| Formula | Symmetry | System | Theory | Theoretical smallest direct gap [eV] | experiment |
|---|---|---|---|---|---|
| orthorhombic SnSi2O6 | C222 | [010] axis strained uniaxially by +1% | HSE06@PBE | 5.135 | - |
| ordered AsSeBr0.25Cl0.25I0.5 | - | 2D sheet, uniaxial strain of +1.5% parallel to the shortest primitive vector | HSEsol | 2.011 | - |
| TiSnS4 | P-3m1 | +1.6% biaxial strain in the (0001) plane | TPSS | 0.439 | - |
| monoclinic Ge2SiN4 | P21/m | [100] axis strained uniaxially by -2% | HSE06@PBE | 4.369 | - |
| tetragonal ordered Ga0.8Al0.2As | I-4 | (001) biaxial strain, ε = -2.4% | HSE | 1.699 | Ga0.8Al0.2As (alloy, F-43m): band gap = 1.7 eV (film, host layers of quantum well solar cell) |
| ordered Sn0.5Ge0.5S2 | - | 2D sheet, uniaxial strain of -2% in the sheet plane, transverse to the shortest primitive vector | HSEsol | 1.706 | - |
| Rb3NbO8 | I-42m | - | WC | 2.970 | - |
| Bi3SbTe6 | - | 2D sheet | HSE | 1.548 | - |
| orthorhombic TaNbO5 | Pmm2 | - | GGA-PBE | 2.580 | - |
| monoclinic TaNb2VO10 | Pm | [010] axis strained uniaxially by +2.4% | GGA-PBE | 1.558 | - |
| orthorhombic Ba2SiO4 | Pnma | at 6 GPa | HSE06@PBE | 6.844 | - |
| SrF2 | Pnma | +3.6% shear strain between [001] and [010] | PBE0@PBE | 9.884 | - |
| α-quartz SiO2 | P3221 | -0.5% biaxial strain in the (0001) plane | HSE06@PBE | 7.856 | unstrained SiO2 (P42/mnm): optical gap = 8.75 eV (single crystal, 290 K, optical absorption threshold) |
| Ta2O5 | Cm | - | PBE0@PBE | 5.687 | Ta2O5 (Amm2): band gap = 4.0 eV (powder, diffuse reflectance) |
| monoclinic ordered CuCl0.25I0.75 | Cm | at p = 2 GPa | HSE03 | 2.110 | - |
| Sn2SbS2Br3 | Cmc21 | - | TASK | 1.734 | - |
| monoclinic ZnI2O6 | P21 | (001) biaxial strain, ε = -0.75% | PBE0@PBE | 5.601 | - |
| tetragonal strontium tungstate | I41/amd | in the unit cell of CaWO4 | HSE06@PBE | 6.341 | - |
| rutile-type calcium bromide | - | - | r²SCAN | 5.010 | - |
| monoclinic ordered Ga0.25Al0.75P0.25As0.75 | Pm | - | GW (G₀W₀@PBE) | 2.091 | - |
| InGa4YN6 | P3m1 | - | PBE0@PBE | 2.537 | - |
| SiS2-type beryllium bromide | - | - | PBE+D3(BJ) | 5.499 | - |
| orthorhombic Pb2SbTaO6 | Pmm2 | - | HSE06@PBE | 2.018 | - |
| MgZn2Te3 | P-4m2 | - | PBE+D3(BJ) | 1.576 | - |